Simulation summary

1. AlB2-type B2Hf [P6/mmm]: PET-OMAD-S (machine-learned potential) elastic constant C44 221.1 GPa, highest zone-centre vibration of the computed cell 762.4 cm⁻¹, Poisson's ratio (Hill average) 0.148, longitudinal speed of sound in a polycrystal 6.656 km/s, transverse speed of sound in a polycrystal 4.279 km/s, elastic Debye temperature 654.6 K [experimental value: Poisson's ratio = 0.12 (AlB2 type), Debye temperature = 499 K (calorimetric, low temperature, acoustic modes only convention, low-temperature heat capacity)]
2. VTiC [R3m]: PET-MAD-S 1.6 (machine-learned potential) elastic constant C44 16.36 GPa, Poisson's ratio (Hill average) 0.362, longitudinal speed of sound in a polycrystal 6.721 km/s, transverse speed of sound in a polycrystal 3.122 km/s, elastic Debye temperature 457.4 K
3. N3Na [R-3m]: PBEsol elastic constant C44 -0.66 GPa
4. zinc-blende InP: LDA elastic constant C44 45.60 GPa, Poisson's ratio (Hill average) 0.294, Vickers hardness (empirical estimate) 5.121 GPa, longitudinal speed of sound in a polycrystal 4.882 km/s, transverse speed of sound in a polycrystal 2.637 km/s, elastic Debye temperature 300.4 K [experimental value: C44 = 45.6 GPa (298 K), Poisson's ratio = 0.36, microindentation hardness = 4.1 GPa, longitudinal speed of sound = 5.16 km/s, transverse speed of sound = 3.08 km/s, Debye temperature = 425 K (quoted as acoustic-phonon Debye temperature, approximate)]
5. AlB2N2P [P3m1]: PBEsol elastic constant C44 85.45 GPa, Poisson's ratio (Hill average) 0.278, longitudinal speed of sound in a polycrystal 10.43 km/s, transverse speed of sound in a polycrystal 5.788 km/s, elastic Debye temperature 906.2 K
6. rock-salt CZr: PBEsol elastic constant C44 156.8 GPa, Drude plasma energy (mean over directions) 3.211 eV, resistivity times mean free path, ρλ (mean over directions) 30.50 10⁻¹⁶ Ω m², Poisson's ratio (Hill average) 0.208, longitudinal speed of sound in a polycrystal 8.320 km/s, transverse speed of sound in a polycrystal 5.051 km/s [experimental value: C44 = 160 GPa (roughly, at room temperature, from phonon dispersion curves), Poisson's ratio = 0.196 (cubic, 293 K, polycrystal average from single-crystal data), longitudinal speed of sound = 8.24 km/s (298 K)]
7. CdGeO3 ilmenite [R-3]: PBEsol elastic constant C44 34.61 GPa, Poisson's ratio (Hill average) 0.350, longitudinal speed of sound in a polycrystal 5.946 km/s, transverse speed of sound in a polycrystal 2.853 km/s, elastic Debye temperature 424.2 K [experimental value: CdGeO3 (garnet): longitudinal speed of sound = 5.77 km/s (polycrystal, sample density 6.50 g/cm3), transverse speed of sound = 2.95 km/s (polycrystal, sample density 6.50 g/cm3)]
8. WC-type NV: PET-OMAD-S (machine-learned potential) elastic constant C44 244.7 GPa, Poisson's ratio (Hill average) 0.175, longitudinal speed of sound in a polycrystal 10.05 km/s, transverse speed of sound in a polycrystal 6.306 km/s, elastic Debye temperature 1020 K [experimental value: NV (Fm-3m): Poisson's ratio = 0.256 (film, VRH average of measured elastic constants); NV (NaCl type, Fm-3m): Debye temperature = 527 K (298 K, diffraction, X-ray Debye-Waller factors)]
9. B2C2Y [P4/mbm]: PET-OMAD-S (machine-learned potential) elastic constant C44 91.84 GPa, Poisson's ratio (Hill average) 0.210, longitudinal speed of sound in a polycrystal 8.978 km/s, transverse speed of sound in a polycrystal 5.441 km/s, elastic Debye temperature 832.0 K [experimental value: Debye temperature = 680 K (polycrystal, calorimetric, T^3 term of the heat capacity)]
10. AgCuRuTi [P4mm]: MACE-MPA-0 (machine-learned potential) elastic constant C44 53.72 GPa, Poisson's ratio (Hill average) 0.362, longitudinal speed of sound in a polycrystal 4.051 km/s, transverse speed of sound in a polycrystal 1.882 km/s, elastic Debye temperature 255.1 K
11. wurtzite MgS [P63mc]: PET-OMAD-S (machine-learned potential) elastic constant C44 16.11 GPa, Poisson's ratio (Hill average) 0.373, longitudinal speed of sound in a polycrystal 6.058 km/s, transverse speed of sound in a polycrystal 2.724 km/s, elastic Debye temperature 323.9 K
12. Re2TaTi [P4mm]: PET-OMat-S (machine-learned potential) elastic constant C44 110.9 GPa, Poisson's ratio (Hill average) 0.309, longitudinal speed of sound in a polycrystal 4.941 km/s, transverse speed of sound in a polycrystal 2.596 km/s, elastic Debye temperature 343.5 K